Simulation summary

formula & symmetry & system & functional & remark & volume [Å³ per atom] & observed \\
\hline
ordered Ta$_{0.5}$Nb$_{0.5}$N & P$\bar{3}$m1 & - & r2SCAN & - & 10.8 & - \\
MoAsP & Pca21 & +1% biaxial strain in the (001) plane & PBEsol & - & 15.7 & - \\
SrZnGe$_2$O$_6$ & R$\bar{3}$ & - & HSE06 & - & 13.2 & - \\
Ga$_2$AlB$_2$As$_5$ & R3m & R3m ordering, 30% unlike pairs & SevenNet-0 (machine-learned potential) & - & 19.2 & - \\
Pt$_8$Cu & I4/mmm & - & r2SCAN & - & 14.9 & - \\
NaLiTiF$_6$ & P312 & - & LDA & - & 10.7 & - \\
high quartz (silicon dioxide) & - & - & PET-OMat-S+D3(BJ) (machine-learned potential) & - & 13.8 & volume = 13.23 Å³/atom (diffraction) \\
HfGaS$_2$ & R$\bar{3}$m & - & r2SCAN+rVV10 & - & 22.9 & - \\
Mn$_3$Fe$_2$Ni$_2$ & Imm2 & pressurized to 10 GPa & PBEsol & doubtful & 10.0 & - \\
BaSiSe3 & C2/m & - & PBEsol & - & 27.7 & - \\
C$_{10}$H$_6$O$_6$ & C2/c & pressurized to 4.5 GPa & HSE06+D3(BJ) & - & 8.4 & C10H6O6 (C2/c) at ambient pressure: volume = 10.47 Å³/atom (296 K, diffraction) \\
Pb5S2SeTe2 & I4mm & - & r2SCAN & - & 31.3 & - \\
WRh2Al & P4/mmm & - & PET-OMat-S (machine-learned potential) & - & 14.2 & - \\
RhC$_4$N$_2$H$_4$Br$_2$ & Cmmm & - & rVV10 & - & 12.8 & - \\
SnPb$_4$S$_2$Te$_3$ & I4mm & under biaxial strain of +0.8% in the (001) plane & PBEsol & - & 30.5 & - \\
Ti4Co2AgIn4 & P2/m & - & SevenNet-l3i5 (machine-learned potential) & - & 18.0 & - \\